{"formula": "V-Co compound VCo₃", "sg": "I4/mmm", "xc": "PBEsol+DMFT", "long-time d-shell moment in the paramagnet (maximum over sites) [μB]": 0.430, "maximum instantaneous local moment of a d shell [μB]": 1.848, "quasiparticle mass enhancement": 1.609}
{"formula": "Sc3IrZn2", "sg": "P4/mmm", "xc": "r2SCAN-L", "D(E) averaged from about 0.2 eV below to about 0.2 eV above E_F [states/eV per atom]": 0.675}
{"formula": "Zr₄C₂NO", "sg": "P2/m", "xc": "SevenNet-l3i5 (machine-learned potential)", "relative energy vs. Cmmm ordering [meV atom⁻¹]": -12.12}
{"formula": "RhCo3Ag3Au", "sg": "P-4m2", "xc": "DFT-PBEsol", "cell volume per atom [Å3/atom]": 14}
{"formula": "scandium carbide (Sc₆C)", "sg": "P3̄1m", "xc": "hybrid DFT (HSE06)", "lowest zone-center optical phonon frequency (negative if imaginary) [1/cm]": 113.8}
{"formula": "scandium ruthenium sulfide (Sc₆RuS₂)", "sg": "P6̄2m", "xc": "DFT-PBEsol", "calculated band gap [eV]": 0.0}
{"formula": "Ir-Mn compound IrMn", "sg": "P4/mmm", "case": "sheared by +2.4% between the [110] and [001] axes", "xc": "hybrid DFT (HSE06)", "remark": "doubtful", "energy difference ΔE with respect to the unstrained lattice [meV atom⁻¹]": 2.986, "tangential stress [GPa]": 2.737}
{"formula": "Hf₄C₂AsS", "sg": "P6̄m2", "xc": "MS-PBEl", "cell volume per atom [Å3/atom]": 15}
{"formula": "Hf-W-Mn compound Hf₄WMn₅", "sg": "P4/mmm", "xc": "rev-vdW-DF2", "calculated band gap [eV]": 0.0}
{"formula": "Sr3Bi2O4Te2", "sg": "R-3m", "xc": "r2SCAN+D4", "electron effective mass [m0]": 0.48}
{"formula": "FeRhCaAsP", "sg": "Imm2", "case": "sheared by +0.75% between the [010] and [001] axes", "xc": "PET-OMat-S (machine-learned potential)", "energy difference ΔE with respect to the unstrained lattice [meV atom⁻¹]": 0.122, "tangential stress [GPa]": 0.310}
{"formula": "tungsten chromium oxide (W₃CrO₁₂)", "sg": "Cm", "case": "5 GPa", "xc": "rSCAN", "calculated E_g^dir [eV]": 1.431}
{"formula": "dhcp Al", "sg": "P6₃/mmc", "case": "biaxial ε_∥ = +1.5%, (0001) plane", "xc": "DFT (LDA)", "cell volume per atom [Å3/atom]": 16, "observed": "unstrained Al (Fm-3m): volume = 16.60 Å³/atom (diffraction)"}
{"formula": "silver gallium sulfide (AgGaS₂)", "sg": "P3m1", "case": "uniaxial strain ∥ [112̄0]: +1.5%", "xc": "DFT (r2SCAN)", "remark": "doubtful: the cells may differ in a second way, such as a distortion that only some of them made, so their differences needn't come from the stated change", "electron effective mass [m0]": 0.36}
{"formula": "Co2B", "sg": "I4/mcm", "case": "spins ferromagnetic", "xc": "PBEsol+SOC", "D(E) averaged from about 0.4 eV below to about 0.4 eV above E_F [states/eV per atom]": 1.075, "largest on-site spin moment [μB]": 0.914, "magnitude of the largest atomic orbital magnetic moment [μB]": 0.033, "observed": "Co2B (I4/mcm): ordered moment = 0.81 μB (single crystal, for Co, magnetometry)"}
{"formula": "Co-Ag compound Co₄Ag", "sg": "R3̄m", "xc": "EAM (force field)", "cell volume per atom [Å3/atom]": 13}
{"formula": "lanthanum indium aluminum oxide (LaInAl₂O₆)", "sg": "R32", "xc": "r2SCAN0", "calculated E_g^dir [eV]": 4.727}
{"formula": "LaWO4", "sg": "C2/c", "xc": "MACE-MPA-0 (machine-learned potential)", "lowest zone-center optical phonon frequency (negative if imaginary) [1/cm]": 80.68}
{"formula": "Pt-Cu compound PtCu₃", "sg": "Pm3̄m", "case": "uniaxial strain ∥ [110]: +1.5%", "xc": "rVV10", "cell volume per atom [Å3/atom]": 13}
{"formula": "Nb-Mo-Al compound Nb₃MoAl₄", "sg": "Amm2", "xc": "DFT-PBEsol", "cell volume per atom [Å3/atom]": 16}
{"formula": "ordered AlP₀.₈₇₅As₀.₁₂₅", "sg": "Fmm2", "xc": "MS0", "E_f [eV per atom]": -0.8}
{"formula": "HfS2Br2", "sg": "C2/m", "xc": "PET-OMAD-S+D3(BJ) (machine-learned potential)", "bulk modulus [GPa]": 28}
{"formula": "FeNi3Ag", "sg": "Cmcm", "xc": "vdW-DF", "net spin moment [μ_B/atom]": 0.9}
{"formula": "calcium titanate-type Al₂MgO₄", "xc": "DFT (r2SCAN)", "calculated E_g^dir [eV]": 6.191}